Simulation summary

BAlP2 (space group R3m)
functional: DFT-PBEsol
remark: without LO-TO splitting
highest optical phonon frequency at Γ: 706 cm^-1

C1 Nb1 (space group Fm-3m), fixed VC cell
functional: PET-MAD-S 1.6 (machine-learned potential)
remark: without LO-TO splitting
highest optical phonon frequency at Γ: 771 cm^-1

ordered HgS0.5Se0.5 (space group P-4m2), under biaxial strain of +0.5% in the (001) plane
functional: Stillinger-Weber (force field)
remark: without LO-TO splitting
highest optical phonon frequency at Γ: 337 cm^-1

Sb2 Te3 (space group R-3m), under 4 GPa
functional: PBE+D3(BJ)
remark: without LO-TO splitting
highest optical phonon frequency at Γ: 179 cm^-1
lab value: Sb2 Te3 (rhombohedral, R-3m) at ambient pressure: highest zone-centre phonon 165 cm⁻¹ (Raman spectroscopy)

3C-SiC (space group F-43m), +1.2% uniaxial strain along [001]
functional: DFT (LDA)
remark: without LO-TO splitting
highest optical phonon frequency at Γ: 796 cm^-1
lab value: unstrained SiC (3C (zinc blende), F-43m): highest zone-centre phonon 797.5 cm⁻¹ (292 K, FTIR reflectance)

O3 W1 (space group Pm-3m), under biaxial strain of -1% in the (110) plane
functional: DFT-PBEsol
remark: without LO-TO splitting
highest optical phonon frequency at Γ: 624 cm^-1

TiW (space group Pm-3m), -2.4% uniaxial strain along [111]
functional: EAM (force field)
remark: without LO-TO splitting
highest optical phonon frequency at Γ: 282 cm^-1

fluorite-type Al2Cu (space group Fm-3m)
functional: EAM (force field)
remark: without LO-TO splitting
highest optical phonon frequency at Γ: 322 cm^-1

Ge4 Si3 Ti1 (space group P-43m)
functional: SevenNet-0 (machine-learned potential)
remark: without LO-TO splitting
highest optical phonon frequency at Γ: 328 cm^-1

ordered Sn0.5Ge0.5 (space group P63mc)
functional: GFN1-xTB (tight binding)
remark: without LO-TO splitting
highest optical phonon frequency at Γ: 236 cm^-1

ordered Ge0.375Si0.625 (space group Cmm2), +1.6% strain along [010], no Poisson relaxation
functional: DFT (r2SCAN)
remark: without LO-TO splitting
highest optical phonon frequency at Γ: 487 cm^-1

Ge2 Si1 (space group Fm-3m), fixed Pt2Si cell
functional: DFT-PBE
remark: without LO-TO splitting
highest optical phonon frequency at Γ: 331 cm^-1

Br1 Na2 P1 Tl2 (space group P4mm)
functional: DFT-PBE
remark: without LO-TO splitting
highest optical phonon frequency at Γ: 233 cm^-1

Ca1 O6 Pb1 Ti2 (space group Pmm2), fixed SrPbTi2O6 cell
functional: DFT-PBE
remark: without LO-TO splitting
highest optical phonon frequency at Γ: 759 cm^-1

As2 Pd1 (space group I4/mmm), under biaxial strain of +1.2% in the (001) plane
functional: PBE+D3(BJ)
remark: without LO-TO splitting
highest optical phonon frequency at Γ: 165 cm^-1

Al1 Sb1 (space group F-43m)
functional: PBE+D3
remark: without LO-TO splitting
highest optical phonon frequency at Γ: 310 cm^-1
lab value: highest zone-centre phonon 319 cm⁻¹ (infrared reststrahlen reflectivity)

CuPt-ordered GaP0.5As0.5
functional: DFT-PBE
remark: without LO-TO splitting
highest optical phonon frequency at Γ: 337 cm^-1

Cd3 Pb1 S2 Se2 (space group Pm)
functional: PET-OMat-S (machine-learned potential)
remark: without LO-TO splitting
highest optical phonon frequency at Γ: 263 cm^-1

ordered Al0.75In0.25 (space group Pm-3m)
functional: MACE-MPA-0 (machine-learned potential)
remark: without LO-TO splitting
highest optical phonon frequency at Γ: 219 cm^-1

Pb1 Te1 (space group P63/mmc), under biaxial strain of -1.5% in the (0001) plane
functional: GFN1-xTB (tight binding)
remark: without LO-TO splitting
highest optical phonon frequency at Γ: 165 cm^-1
lab value: unstrained Pb1 Te1 (Fm-3m): highest zone-centre phonon 31.69 cm⁻¹ (300 K, zone-centre TO phonon)

Hg1 Li1 Na1 (space group P-6m2)
functional: DFT-PBE
remark: without LO-TO splitting
highest optical phonon frequency at Γ: 249 cm^-1

CsCl-type ScAl, under biaxial strain of +4.5% in the (111) plane
functional: DFT (r2SCAN)
remark: without LO-TO splitting
highest optical phonon frequency at Γ: 291 cm^-1

B3Al2Sb5 (space group C2)
functional: MACE-MPA-0 (machine-learned potential)
remark: without LO-TO splitting
highest optical phonon frequency at Γ: 432 cm^-1

zincblende GaN, [111] axis strained uniaxially by +0.5%
functional: GFN1-xTB (tight binding)
remark: without LO-TO splitting
highest optical phonon frequency at Γ: 409 cm^-1
lab value: unstrained GaN (F-43m): highest zone-centre phonon 552 cm⁻¹